First-principles data

When monoclinic MgCd3S2Se2 in #8 is calculated with LDA, the heat of formation is -0.8 eV/atom.
We ran MACE-MPA-0 (machine-learned potential) on rhombohedral Hf2Zr3O10 in #166 and found that its heat of formation is -3.5 eV/atom.
When rhombohedral HfTa2Nb2N5 in #166 is calculated with r2SCAN (remark: doubtful: it includes the strain energy of another functional's geometry), the heat of formation is -1.2 eV/atom.
When hexagonal WMoTe4 in #187 is calculated with LDA (remark: doubtful: it includes the strain energy of another functional's geometry), the heat of formation is -0.2 eV/atom.
When tetragonal WMoO6 in #90 is calculated with LDA (remark: doubtful: it includes the strain energy of another functional's geometry), the heat of formation is -2.4 eV/atom.
We ran PBEsol on tetragonal Sr3HfZrO7 in #107 and found that its heat of formation is -3.3 eV/atom.
When BaMnPBi in I4/mmm is calculated with MACE-MPA-0 (machine-learned potential) (remark: not the ground state), the heat of formation is -0.5 eV/atom.
When Ca2ZrGeO6 in Amm2 is calculated with PBEsol, the heat of formation is -2.8 eV/atom.
When cubic HfTi3Se8 in #215 is calculated with r2SCAN, the heat of formation is -0.9 eV/atom.
When rhombohedral TiV in #166 is calculated with PBE, the heat of formation is 0.2 eV/atom.
We ran PET-OMAD-S (machine-learned potential) on trigonal B3InN2As2 in #156 and found that its heat of formation is 0.1 eV/atom.
We ran PET-OMat-S (machine-learned potential) on orthorhombic GeSc2Te4 in #66 and found that its heat of formation is -0.8 eV/atom.
When monoclinic Sc2AlInN4 in #5 is calculated with PBEsol, the heat of formation is -1.2 eV/atom.
We ran PBE on hexagonal Zr7Nb2 in #187 and found that its heat of formation is 0.1 eV/atom.
When cubic CoNiSi in #216 is calculated with PBE (remark: doubtful), the heat of formation is 0.0 eV/atom.
We ran MS2 on tetragonal InLiO in #123 (remark: doubtful: it includes the strain energy of another functional's geometry) and found that its heat of formation is -1.1 eV/atom.
We ran MS2 on PdCoB2 in Pmn21 (remark: doubtful: it includes the strain energy of another functional's geometry) and found that its heat of formation is -0.1 eV/atom.
When Au2ZnSnTe4 in I-42m is calculated with PBEsol, the heat of formation is -0.1 eV/atom.
When cubic Cu4In7Sn in #215 is calculated with PBE, the heat of formation is 0.0 eV/atom.
We ran MS2 on cubic K4Br3Cl in #221 (remark: doubtful: it includes the strain energy of another functional's geometry) and found that its heat of formation is -1.9 eV/atom.
We ran r2SCAN on FeCoPt2 in Fm-3m (remark: not the ground state; doubtful: it includes the strain energy of another functional's geometry) and found that its heat of formation is -0.1 eV/atom.
We ran PET-OMat-S (machine-learned potential) on Ti3Ge in Pm-3n and found that its heat of formation is -0.4 eV/atom.
When Y4MnFe3Si4 in P-4m2 is calculated with PBEsol, the heat of formation is -0.7 eV/atom.
We ran PBE on NaBr in P63/mmc (started as P-62m) and found that its heat of formation is -1.6 eV/atom. When NaBr (Fm-3m) is measured, the formation enthalpy is -361 kJ/mol (compiled standard enthalpy).